First-principles data

Formula; Symmetry; System; expt.; Method; Remark; Result
BiSb₃Te₆; -; isolated sheet; -; SCAN; -; electron affinity 4.31 eV
Hg₃Cd₂Se₂Te₃(010) surface; Cm; 4.6 Å thick film; -; PBE+D4; -; electron affinity 3.52 eV
Pt₂S₂SeTe; Pm; As atom occupying a Te lattice site (As_Te), 1/4 substitution; -; PBE+D3(BJ); -; "unit-cell edge length a 4.875 Å; lattice constant b 3.706 Å; unit-cell parameter c 6.463 Å; avg. dopant–NN distance (3 neighbors) 2.546 Å; relative change in volume per atom -1.966 %"
SnGeSeTe; R3m; -; -; DFT (PBE); doubtful; direction-averaged hole mass mh (harmonic mean) 0.168 m0
Al₂GaN₃; Immm; -; Al2GaN3 (alloy, P63mc): band gap = 4.87 eV (film, optical transmittance and reflectance); DFT (PBE); -; "calculated max. energy gap near EF 2.488 eV; calculated electronic gap between occupied and empty levels 2.488 eV"
ZrO2; Pca21; (100) surface, 10.5 Å film; ZrO2 (monoclinic, P21/c): mean surface energy = 3.4 J/m² (surface enthalpy, anhydrous surface, averaged over facets, calorimetry on nanoparticles); TPSS; doubtful: it includes the strain energy of another functional's geometry; specific surface energy 1.29 J/m²
beta-trigermanium tetranitride(0001) surface; P6₃/m; 6.2 Å thick film; -; DFT (PBE); -; ionization potential (IP) 6.21 eV
SnPb₂I₆; P-3m1; neutral Cu in an interstitial position (Cuᵢ), simulation box of 36 atoms; -; r²SCANh; doubtful; "net spin magnetisation per cell 0.499 Bohr magnetons; maximum spin magnetic moment on a single atom 0.063 Bohr magnetons"
GaZnAu; -; (10-10)-cut slab, ≈12-Å-thick layer with the outermost Au substituted by Cu, indices in the ordered crystal's lattice basis; -; vdW-DF2; -; DOS within ~0.2 eV of EF 0.383 states/eV per atom
B1 magnesium monoxide(110) surface; -; 9.0 Å thick film; MgO (Fm-3m): ionisation energy = 6.7 eV (MIES); DFT (PBE); -; ionization potential (IP) 4.67 eV
CoGe; -; (100) film, about 11 Å thick; -; DFT (PBE); -; work function 4.48 eV
ZnMg₃O₄; Pm-3m; neutral vacant O site (Vac_O) (next to 6 Mg), pure-element reservoirs, 32-atom supercell; -; DFT (PBE); -; formation energy 6.66 eV